Calculated properties

| Compound | Symmetry | System | experiment | Functional | Remark | Result |
|---|---|---|---|---|---|---|
| Ga2PAs | P3m1 | - | - | DFT (LDA) | - | average volume per atom 21.2 Å3/atom |
| orthorhombic ZrSiO$_4$ | Cmmm, No. 65 | external pressure of 5 GPa | - | DFT-PBEsol | - | electron effective mass 0.59 m_e |
| tetradymite-type Sb$_2$SeTe$_2$ | - | - | - | PBE+D3(BJ) | - | lowest zone-center optical phonon frequency (negative if imaginary) 49.44 cm⁻¹ |
| orthorhombic HgZn$_3$S$_2$Se$_2$ | Amm2, No. 38 | +2% isotropic strain within the (010) plane | - | DFT-PBEsol | - | electron effective mass 0.07 m_e |
| monoclinic hafnium zirconium titanium oxide HfZrTi$_2$O$_8$ | P2, No. 3 | - | - | DFT-PBE | doubtful | hole conductivity effective mass (directional harmonic mean) 1.744 m_e |
| ferroelectric LiNbO$_3$ | - | - | formation enthalpy = -1342 kJ/mol, or -2.782 eV/atom (rhombohedral, powder, 298 K, oxide melt solution calorimetry with thermochemical cycle) | DFT (r2SCAN) | doubtful: it includes the strain energy of another functional's geometry | enthalpy of formation -2.71 eV/atom |
| tr6-CaGe$_2$ | - | - | - | MACE-MPA-0 (machine-learned potential) | - | enthalpy of formation -0.47 eV/atom |
| tungsten molybdenum telluride WMoTe$_4$ | - | freestanding sheet | - | HSE06@PBE | - | calculated energy band gap 1.65 eV |